DFT results

Task: estimate the LDA result for SnTaNbS₆ in Cm (remark: doubtful: the gap is so narrow that the bands may be crossed or inverted).
Answer: calculated band gap Eg 0.13 eV

Task: estimate the r2SCAN result for Cu₂CdGeS₄ (copper cadmium germanium sulfide) in I4̄2m.
Answer: cell volume per atom 19.8 Å³/atom
When Cu2CdGeS4 (Pmn21) is measured, the volume is 19.85 Å³/atom (diffraction).

Task: estimate the r2SCAN result for ordered KRbS₀.₅Se₀.₅ in P4mm.
Answer: cell volume per atom 36.2 Å³/atom

Q: What does r2SCAN give for Mg₃Te₂Se in Immm (remark: without LO-TO splitting)?
A: The highest-frequency Γ mode without LO–TO splitting is 228 1/cm.

Task: estimate the PET-OMat-S (machine-learned potential) result for Li₄AgI₅ in R3m.
Answer: E_f -1.15 eV per atom

Q: What does LDA give for Cs₄PdPtH₄ in Cmmm?
A: The E_f is -0.35 eV per atom.

Q: What does HSE06 give for TaIr3 in P63/mmc?
A: The DOS within ~0.2 eV of EF is 0.259 states/eV per atom.

Task: estimate the r2SCAN result for BaSr3Zn2As2Sb2 in Pm.
Answer: E_f -1.06 eV per atom

Q: What does BEEF-vdW give for LiZnSO₄F in C2/c?
A: The cell volume per atom is 12.0 Å³/atom.

Q: What does r2SCAN give for ordered Si₁.₅Ge₀.₅N₂O in P1?
A: The ρ is 3.306 g/cc, the mean NN distance is 1.677 Å, the lattice parameter a is 4.918 Å, the lattice constant b is 5.282 Å, the c-axis length is 5.293 Å and the Si–neighbour distance averaged over the 4 closest atoms is 1.701 Å.

Q: What does LDA give for LaCo5Al2 in I4/mmm?
A: The total magnetic moment per atom is 0.26 μB per atom.

Q: What does mBEEF give for half-Heusler ScPtSn?
A: The DOS within ~0.2 eV of EF is 0.834 states/eV per atom and the average band velocity magnitude at EF is 3.836 10⁵ m/s.

Q: What does PBEsol give for MgZnIn in F4̄3m?
A: The DOS within ~0.2 eV of EF is 0.332 states/eV per atom, the average band velocity magnitude at EF is 10.76 10⁵ m/s, the modulus of rigidity (Hill average) is 27.80 GPa, the VRH-averaged elastic modulus E is 70.76 GPa, the second-order elastic constant C11 is 83.52 GPa and the second-order elastic constant C12 is 36.06 GPa.

Task: estimate the PBEsol result for ordered Sr₀.₅Ca₀.₅AuSn in P3̄m1.
Answer: DOS within ~0.2 eV of EF 0.309 states/eV per atom, modulus of rigidity (Hill average) 35.40 GPa, VRH-averaged elastic modulus E 88.20 GPa, second-order elastic constant C11 145.3 GPa, second-order elastic constant C12 53.69 GPa and second-order elastic constant C13 23.39 GPa

Q: What does r2SCAN+D3(BJ) give for 1T-tantalum(IV) selenide in P3̄m1 (uniaxially strained by -1% along [11̄00])?
A: The lattice parameter a is 3.458 Å, the c-axis length is 6.292 Å, the ρ is 8.587 g/cc, the mean NN distance is 2.584 Å, the shortest center-to-vertex distance in the Ta coordination polyhedron is 2.584 Å and the longest Ta bond length in the first coordination shell is 2.589 Å.
Measurements on unstrained TaSe2 (1T, P-3m1) find a = 3.477, c = 6.272 Å and a density of 8.569 g/cm³.

Task: estimate the PET-OMAD-S (machine-learned potential) result for Hf₄InC₂Se in P6̄m2.
Answer: lowest zone-center optical phonon frequency (negative if imaginary) 59.60 1/cm

Q: What does WC give for Tl₂PtBr₂Cl₄ in I4/mmm?
A: The conduction-band effective mass is 0.46 m_e.

Task: estimate the PBEsol result for CsAgAsCl₆ in C2 (uniaxially strained by +1% along [001], zero transverse strain).
Answer: lowest zone-center optical phonon frequency (negative if imaginary) 26.62 1/cm

Q: What does optB86b-vdW give for ordered Sn₀.₅Ge₀.₅Se₀.₅Te₀.₅ in Pmc2₁ (remark: doubtful)?
A: The conduction-band effective mass is 0.17 m_e.

Q: What does r2SCAN give for NaTe in P1̄?
A: The lowest zone-center optical phonon frequency (negative if imaginary) is 64.58 1/cm.

Task: estimate the PET-MAD-S 1.6 (machine-learned potential) result for BaRaCaTeO₆ in F4̄3m.
Answer: cell volume per atom 15.2 Å³/atom

Q: What does LDA give for Rb2PdO2 in Immm?
A: The cell volume per atom is 16.7 Å³/atom.

Q: What does PET-OMat-S+D3(BJ) (machine-learned potential) give for LuTi₂TaO₈ in I4̄m2?
A: The modulus of rigidity (Hill average) is 53.18 GPa, the VRH-averaged elastic modulus E is 146.3 GPa, the second-order elastic constant C11 is 332.8 GPa, the second-order elastic constant C12 is 106.4 GPa, the second-order elastic constant C13 is 128.3 GPa and the second-order elastic constant C33 is 382.9 GPa.

Task: estimate the PET-OMat-S (machine-learned potential) result for Ga₅N₃Sb₂ in R3m (remark: without LO-TO splitting).
Answer: highest-frequency Γ mode without LO–TO splitting 647 1/cm

Task: estimate the HSE06+D3(BJ) result for HfPbSe₃Te in P3m1.
Answer: cell volume per atom 26.0 Å³/atom

Task: estimate the HSE06 result for BaPtIrGe₂ in I4̄m2.
Answer: DOS within ~0.2 eV of EF 0.322 states/eV per atom

Task: estimate the PET-OMat-S (machine-learned potential) result for V5Mo in Cmmm.
Answer: lowest zone-center optical phonon frequency (negative if imaginary) 145.1 1/cm

Q: What does PBEsol give for Ti3WRu2 in P4/mmm?
A: The calculated band gap Eg is 0.00 eV.

Q: What does PBEsol give for Rh₂CuAl₅ in Pm (remark: without LO-TO splitting)?
A: The highest-frequency Γ mode without LO–TO splitting is 460 1/cm.

Q: What does PET-OMat-S (machine-learned potential) give for Sb₄GaP₄As in Imm2 (remark: without LO-TO splitting)?
A: The highest-frequency Γ mode without LO–TO splitting is 309 1/cm.

Task: estimate the PBEsol result for BaTiNb2O8 in P-3m1.
Answer: conduction-band effective mass 1.16 m_e

Task: estimate the N12 result for CoSnSb in F4̄3m.
Answer: DOS within ~0.2 eV of EF 0.526 states/eV per atom, average band velocity magnitude at EF 4.669 10⁵ m/s, modulus of rigidity (Hill average) 32.09 GPa, VRH-averaged elastic modulus E 87.60 GPa, second-order elastic constant C11 185.5 GPa and second-order elastic constant C12 69.26 GPa